Simulation summary

Calculations on cubic double perovskite Ba$_{2}$MgWO$_{6}$ with PET-OMAD-S+D3(BJ) (machine-learned potential) yield an average lattice thermal conductivity at 300 K of 7.486 W/(m K) and a mean κ$_{lat}$ of the monoisotopic crystal at T = 300 K of 7.591 W/(m K).

Calculations on wurtzite ZnS (-3% equibiaxial strain in (0001)) with GGA-PBEsol yield a c$_{13}$ of 58.15 GPa, a c$_{33}$ of 174.7 GPa, a c$_{44}$ of 26.85 GPa, a strain-induced change in total energy of 19.49 meV per atom, an average of the two in-plane principal stresses (tension taken as positive) of -5.121 GPa and a Voigt-Reuss-Hill Poisson ratio ν$_{VRH}$ of 0.338. Experimentally, unstrained ZnS (P63mc) has a C13 of 50.9 GPa, a C33 of 140.8 GPa, a C44 of 28.6 GPa and a Poisson's ratio of 0.31 (single crystal).

Calculations on GaAl3As4 (P-4m2) with PET-OMAD-S (machine-learned potential) yield a c$_{44}$ of 48.02 GPa, a Voigt-Reuss-Hill Poisson ratio ν$_{VRH}$ of 0.268, a calculated Vickers hardness (empirical relation) of 5.517 GPa, a longitudinal acoustic velocity (polycrystalline average) of 5.307 km s⁻¹, a S-wave velocity of the polycrystalline material of 2.990 km s⁻¹ and a Debye temperature (elastic) of 348.9 K.

With GGA-PBEsol, we obtain for wurtzite AlN (P6$_{3}$mc) (at 5 GPa) a frequency of the lowest Γ-point optical mode (negative values denote imaginary frequencies) of 235.3 1/cm, an average lattice thermal conductivity at 300 K of 360.6 W/(m K), a lattice thermal conductivity κ$_{⊥}$ (normal to c) at 300 K of 372.3 W/(m K), a κ$_{ph}$ ∥ c at 300 K of 337.2 W/(m K) and a mean κ$_{lat}$ of the monoisotopic crystal at T = 300 K of 361.1 W/(m K). In the lab, AlN (P63mc) at ambient pressure shows a thermal conductivity of 285 W/(m K) (300 K) and a thermal conductivity of 170 W/(m K) (packaging ceramic). In the lab, AlN (hexagonal, P63mc) at ambient pressure shows a thermal conductivity of 285 W/(m K).

With HSE06, we obtain for Hg$_{4}$Te$_{3}$S (P-43m) a calculated energy band gap of 0.00 eV.

Calculations on BaPb$_{3}$Se$_{4}$ (Pm-3m) with PET-OMAD-S (machine-learned potential) yield an arithmetic mean of the Voigt and Reuss shear moduli of 21.09 GPa, a Hill Young's modulus E$_{H}$ of 54.82 GPa, a highest phonon frequency at q = 0 for the cell used in the calculation of 166.8 1/cm, a mixing energy relative to BaSe and PbSe in the Fm-3m structure of 17.00 meV per atom, a Voigt-Reuss-Hill Poisson ratio ν$_{VRH}$ of 0.300 and a longitudinal acoustic velocity (polycrystalline average) of 3.164 km s⁻¹.

With GGA-PBEsol, we obtain for MgZnO2 (R3m) (+1.5% biaxial strain in the (0001) plane) a lattice parameter a of 3.279 angstrom, a cell parameter along the c axis of 15.52 angstrom, a density of 4.195 g/cm³, a mean distance to the closest neighbouring atom of 1.977 angstrom, a distance from zinc to the closest atom in its first coordination shell of 1.973 angstrom and a first-shell Zn bond distance (max.) of 1.997 angstrom.

Calculations on VSe (P63/mmc) with GGA-PBEsol (remark: not the ground state) yield a cell volume per atom of 16.6 A^3/atom. Measurements on it find a volume of 16.59 Å³/atom (diffraction).

Calculations on FeAg$_{3}$ (Pm-3m) with MACE-MPA-0 (machine-learned potential) (remark: not the ground state) yield an arithmetic mean of the Voigt and Reuss shear moduli of 30.75 GPa, a Hill Young's modulus E$_{H}$ of 83.24 GPa, a highest phonon frequency at q = 0 for the cell used in the calculation of 168.1 1/cm, an enthalpy of mixing ΔH$_{mix}$ with respect to pure Fm-3m silver and Fm-3m iron of 324.2 meV per atom, a Voigt-Reuss-Hill Poisson ratio ν$_{VRH}$ of 0.353 and a longitudinal acoustic velocity (polycrystalline average) of 3.798 km s⁻¹.

With PET-MAD-S 1.6 (machine-learned potential), we obtain for Sn$_{2}$GeSi (P-4m2) (remark: without LO-TO splitting) a highest-frequency Γ mode without LO–TO splitting of 324 1/cm.

Calculations on hexagonal diamond Si (P63/mmc) with GFN1-xTB (tight binding) yield a cell volume per atom of 22.0 A^3/atom. Experiment gives Si (Fd-3m) a volume of 20.02 Å³/atom (298 K, diffraction).

Calculations on hexagonal Na$_{3}$Sb (+2% equibiaxial strain in (0001)) with GGA-PBEsol yield a hole effective mass (harmonic mean over directions) of 0.166 mₑ, a strain-induced change in total energy of 2.745 meV per atom and an average of the two in-plane principal stresses (tension taken as positive) of 1.069 GPa.

With GGA-PBEsol, we obtain for AlB2-type VB$_{2}$ (P6/mmm) a cell volume per atom of 7.7 A^3/atom. As measured, it has a volume of 7.93 Å³/atom (295 K, diffraction).

Calculations on BaCd$_{2}$As$_{2}$ (C2/m) with GGA-PBEsol yield an arithmetic mean of the Voigt and Reuss shear moduli of 27.94 GPa, a Hill Young's modulus E$_{H}$ of 70.99 GPa, a Voigt-Reuss-Hill Poisson ratio ν$_{VRH}$ of 0.271, a longitudinal acoustic velocity (polycrystalline average) of 3.743 km s⁻¹, a S-wave velocity of the polycrystalline material of 2.099 km s⁻¹ and a Debye temperature (elastic) of 232.3 K.

Calculations on NiCuAl (P3m1) with GGA-PBEsol (remark: without LO-TO splitting) yield a highest-frequency Γ mode without LO–TO splitting of 347 1/cm.

Calculations on antifluorite Na2S (Fm-3m) (-3% biaxial strain in the (110) plane) with PW91 yield a cell volume per atom of 22.6 A^3/atom. Experiment gives unstrained Na2S (Fm-3m) a volume of 23.39 Å³/atom (diffraction).

With LDA, we obtain for Li2CuGe (F-43m) a density of states within about 0.2 eV of the Fermi energy of 0.247 states/eV per atom, a Fermi-surface average of v$_{F}$ of 9.689 10⁵ m/s, an arithmetic mean of the Voigt and Reuss shear moduli of 51.62 GPa, a Hill Young's modulus E$_{H}$ of 125.8 GPa, a c$_{11}$ of 109.0 GPa and a c$_{12}$ of 57.11 GPa.

With WC, we obtain for TaVN (P4/nmm) a density of states within about 0.2 eV of the Fermi energy of 0.430 states/eV per atom.

With GGA-PBEsol, we obtain for CsCl-type TiRu a bulk modulus K of 235 GPa.

With GGA-PBEsol, we obtain for Tl$_{2}$CdCl$_{4}$ (I4/mmm) (remark: without LO-TO splitting) a highest-frequency Γ mode without LO–TO splitting of 265 1/cm.

Calculations on D022 TiAl3 (I4/mmm) with AM05 yield a density of states within about 0.2 eV of the Fermi energy of 0.432 states/eV per atom and a Fermi-surface average of v$_{F}$ of 4.680 10⁵ m/s.

With GGA-PBEsol, we obtain for rock-salt NaF (at 4.5 GPa) a cell volume per atom of 11.5 A^3/atom. As measured, NaF (Fm-3m) at ambient pressure has a volume of 12.49 Å³/atom (341 K, diffraction).

With PET-OMAD-S (machine-learned potential), we obtain for chalcopyrite Ga2PAs (I-42d) an arithmetic mean of the Voigt and Reuss shear moduli of 41.45 GPa, a Hill Young's modulus E$_{H}$ of 104.1 GPa, a c$_{11}$ of 107.6 GPa, a c$_{12}$ of 52.31 GPa, a c$_{13}$ of 52.77 GPa and a c$_{33}$ of 108.0 GPa.

Calculations on AuCuAl2 (P3m1) with optB88-vdW yield a cell volume per atom of 15.8 A^3/atom.